First-principles data

r²SCAN run on Na3HF2 (Immm) finished: atomic volume = 12.6 A^3/atom
PBEsol run on Rb2ZnI3Cl (#71) finished: atomic volume = 36.4 A^3/atom
r2SCAN+D3(BJ) run on barium telluride (#221), at a pressure of 1.5 GPa finished: atomic volume = 36.2 A^3/atom; vs expt.: BaTe (Fm-3m) at ambient pressure: volume = 42.62 Å³/atom (diffraction)
PET-OMAD-S (machine-learned potential) run on MgTaSb (#129) finished: atomic volume = 20.7 A^3/atom
r²SCAN run on TiRh2Al3 (#123) finished: atomic volume = 14.2 A^3/atom
PET-OMat-S (machine-learned potential) run on rhombohedral BaBiO3 (R-3) finished: atomic volume = 17.2 A^3/atom; vs expt.: volume = 16.58 Å³/atom (diffraction)
r²SCAN run on Mo6RuAl (#200) finished: atomic volume = 15.2 A^3/atom
HISS+SOC run on CoNiW2P4 (P-3m1) finished: atomic volume = 12.9 A^3/atom
MACE-MPA-0 (machine-learned potential) run on Ti2W3 (#166), biaxial ε_∥ = +3%, (0001) plane finished: atomic volume = 16.7 A^3/atom
PBEsol run on MgZr2Au3 (#123) finished: atomic volume = 18.4 A^3/atom
HSE06 run on aluminum antimonide (#136) finished: atomic volume = 30.9 A^3/atom; vs expt.: AlSb (F-43m): volume = 28.86 Å³/atom (diffraction)
SevenNet-l3i5+D3(BJ) (machine-learned potential) run on SrNbNO2 (#108), uniaxial [110] strain of -1% finished: atomic volume = 13.4 A^3/atom
PBEsol run on CsLiHgTe2 (I-4m2) finished: atomic volume = 32.5 A^3/atom
HSE06 run on In5AlN3As3 (P3m1) finished: atomic volume = 20.5 A^3/atom
BLYP run on ordered BaPdSi1.5Ge1.5 (#5) finished: atomic volume = 22.8 A^3/atom
LDA run on ZnPbSn2P3Sb (#1), biaxial ε_∥ = +1%, (100) plane finished: atomic volume = 25.9 A^3/atom
PBEsol run on GeSb2Se2Te2 (#166), biaxial ε_∥ = -2%, (10-10) plane finished: atomic volume = 25.8 A^3/atom
GFN1-xTB (tight binding) run on laitakarite (Bi4Se3) finished: atomic volume = 27.4 A^3/atom; vs expt.: volume = 30.08 Å³/atom (diffraction)
GAM run on Zn2STe (P3m1) finished: atomic volume = 25.9 A^3/atom
B1WC run on antiperovskite Ca3SnO (Pm-3m) finished: atomic volume = 21.9 A^3/atom; vs expt.: volume = 22.59 Å³/atom (diffraction)
HSE06+D3(BJ) run on HfSn2S3Se3 (#156) finished: atomic volume = 22.9 A^3/atom
r2SCAN+SOC run on Mo2Si3C5 (#160), biaxial ε_∥ = +2%, (0001) plane finished: atomic volume = 11.6 A^3/atom
PBEsol run on CoCuPd8 (Cmmm), at 3 GPa finished: atomic volume = 13.7 A^3/atom
r2SCAN+D4+SOC run on Cd2Si2PSbAs2 (C2), -1% uniaxial strain along [010] finished: atomic volume = 24.3 A^3/atom